Calculated properties

crystal & symmetry & case & theory & remark & result & measured \\
\hline
V$_{2}$ClI$_{5}$ & Amm2, orthorhombic & - & rev-vdW-DF2 & - & magnetic moment per atom 0.50 μ_B/atom & - \\
GeS & F-43m, cubic & - & LDA (VWN) & doubtful: it includes the strain energy of another functional's geometry & ΔE relative to the B1 phase 394.5 meV atom⁻¹ & - \\
BiAs$_{7}$S$_{12}$ & Pm, monoclinic & (010) in-plane biaxial strain of -1.6% & r2SCAN+D3(BJ) & - & lattice constant a 10.83 Å; cell length b 3.606 Å; c lattice constant 11.17 Å; density 4.259 g/cm^3; average nearest-neighbor distance 2.318 Å; smallest first-neighbour distance of arsenic 2.252 Å & - \\
intermetallic Nb$_{4}$CoPtAl$_{6}$ & P-3m1, trigonal & (0001) in-plane biaxial strain of -2.4% & LAK & - & average DOS within approximately ±0.4 eV of the Fermi level 0.523 states/eV per atom & - \\
chromium vanadium nitride Cr$_{4}$VN$_{3}$ & P6$_{3}$/mmc, hexagonal & - & r2SCAN & doubtful & formation enthalpy -0.44 eV atom⁻¹ & - \\
lithium cadmium nitride Li$_{4}$CdN$_{2}$ & C2/m, monoclinic & (0001) in-plane biaxial strain of +2.4% & r2SCAN+D4 & doubtful & imaginary part of the refractive index at 589 nm 0.214 & - \\
Ga6IrTeSe & P-62m & - & r2SCAN & - & average volume per atom 20.1 A^3/atom & - \\
Cu3AlGa2Te6 & Cm & Cm order with 53% unlike pairs & PET-MAD-S 1.6 (machine-learned potential) & - & energy relative to the ordered P31m structure -40.57 meV atom⁻¹ & - \\
yttrium tungsten oxide Y$_{6}$WO$_{12}$ & R-3, rhombohedral & +2% axial strain along [0001] at fixed cross-section & HSE12s & - & calculated E$_{g}$^dir 4.909 eV & - \\
BaPbSn2O6 & Amm2 & - & PBEsol & - & polycrystalline shear wave velocity 3.062 km s⁻¹; elastic Debye temperature θ$_{D}$ 421.6 K & - \\
HfTiSnS6 & #148 & R-3-ordered, unlike-pair fraction 100% & MACE-MPA-0+D3(BJ) (machine-learned potential) & doubtful: it relaxed to a cell whose proportions differ from the given one's by over 8% & Hill shear modulus 25.47 GPa; Young's modulus (Voigt–Reuss–Hill average) 65.76 GPa; maximum zone-centre phonon frequency ω$_{max}$ of the modelled cell 337.2 cm^-1; energy relative to the ordered R3 structure 0.004 meV atom⁻¹; Poisson's ratio (Voigt–Reuss–Hill average) 0.291 & - \\
Si$_{5}$C$_{3}$ & P-4m2, tetragonal & - & TPSS & - & average volume per atom 13.4 A^3/atom & - \\
Hf$_{4}$Se$_{3}$Te$_{5}$ & - & sheet, biaxially strained in plane by -0.75% & r2SCAN & - & elastic strain energy 1.374 meV atom⁻¹; average in-plane stress (tensile positive) -0.547 N/m & - \\
Zn$_{2}$SnSiP$_{4}$ & I-4, tetragonal & - & PBEsol & - & lowest zone-center optical phonon frequency (negative if imaginary) 89.48 cm^-1 & - \\
TaMo2Si3C6 & P3m1 & - & LDA & doubtful: it includes the strain energy of another functional's geometry & formation enthalpy 0.19 eV atom⁻¹ & - \\
W2VO6 & P42/mnm & - & PBEsol & doubtful & Hill shear modulus 127.5 GPa; Young's modulus (Voigt–Reuss–Hill average) 332.0 GPa; single-crystal elastic constant C11 391.5 GPa; single-crystal elastic constant C12 282.5 GPa; single-crystal elastic constant C13 200.0 GPa; single-crystal elastic constant C33 374.3 GPa & - \\
rhombohedral perovskite LaCuO$_{3}$ & - & - & HSE06 & - & average DOS within approximately ±0.4 eV of the Fermi level 0.178 states/eV per atom & - \\
TaTiNbMo5 & I4mm & - & r2SCAN+SOC & - & average DOS within approximately ±0.2 eV of the Fermi level 0.650 states/eV per atom & - \\
SnMo$_{3}$S$_{2}$Se$_{6}$ & P3m1, trigonal & - & LDA & - & average DOS within approximately ±0.4 eV of the Fermi level 0.199 states/eV per atom & - \\
Zr3AlN & Cmcm & +1.5% uniaxial strain along [001] & r2SCAN+D3(BJ) & - & average volume per atom 17.4 A^3/atom & - \\
BiInNa$_{2}$I$_{6}$ & R3 & - & PET-OMat-S (machine-learned potential) & - & bulk modulus 12 GPa & - \\
BaSr$_{2}$CaHf$_{2}$Ti$_{2}$O$_{12}$ & R3m, rhombohedral & - & HSE06 & - & calculated band gap 4.05 eV & - \\
intermetallic FePd$_{2}$Ni$_{5}$ & I4/mmm, tetragonal & P = 3 GPa & PBEsol & - & average volume per atom 11.5 A^3/atom & - \\
Nb$_{4}$Mo$_{2}$Si$_{3}$Ge & Immm, orthorhombic & - & HISS & - & average DOS within approximately ±0.4 eV of the Fermi level 0.441 states/eV per atom & - \\
intermetallic CrNi$_{2}$Rh & P4/mmm, tetragonal & - & PET-OMat-S (machine-learned potential) & - & lowest zone-center optical phonon frequency (negative if imaginary) 165.8 cm^-1 & - \\
alpha-quartz GeO$_{2}$ & - & [1-100] axis strained uniaxially by -0.75% & PBEsol & - & average volume per atom 13.6 A^3/atom & unstrained GeO2 (P3121): volume 13.54 Å³/atom (298 K, diffraction) \\
AgInSeTe & R3m, rhombohedral & (0001) in-plane biaxial strain of +1.2% & WC & - & average DOS within approximately ±0.2 eV of the Fermi level 0.283 states/eV per atom & - \\
PbCd3S4 & Cm & - & PBEsol+D3(BJ) & - & directionally averaged hole effective mass (harmonic mean) 1.017 m_0 & - \\
calcium zirconium niobium oxide CaZrNb$_{2}$O$_{8}$ & I-4m2, tetragonal & shear strain of +4.5% between the [110] and [001] directions & PET-OMAD-S (machine-learned potential) & - & elastic strain energy 1.677 meV atom⁻¹; tangential stress 0.955 GPa & - \\
intermetallic Mo$_{3}$W$_{5}$ & Im-3m, cubic & lattice fixed to that of Nb$_{3}$W$_{5}$ & r2SCAN & - & average nearest-neighbor distance 2.781 Å; average nearest-neighbor distance at the 8-coordinate Mo site 2.781 Å & - \\
Cs$_{3}$SO$_{4}$F & I4/mcm, tetragonal & - & SevenNet-0 (machine-learned potential) & - & single-crystal elastic constant C44 9.64 GPa; Poisson's ratio (Voigt–Reuss–Hill average) 0.317; longitudinal acoustic velocity (polycrystalline average) 2.868 km s⁻¹; polycrystalline shear wave velocity 1.485 km s⁻¹; elastic Debye temperature θ$_{D}$ 175.7 K & - \\
lanthanum copper antimonide LaCuSb & P6$_{3}$/mmc, hexagonal & - & PET-MAD-S 1.6 (machine-learned potential) & - & single-crystal elastic constant C44 45.58 GPa; Poisson's ratio (Voigt–Reuss–Hill average) 0.287; longitudinal acoustic velocity (polycrystalline average) 3.845 km s⁻¹; polycrystalline shear wave velocity 2.101 km s⁻¹; elastic Debye temperature θ$_{D}$ 239.1 K & - \\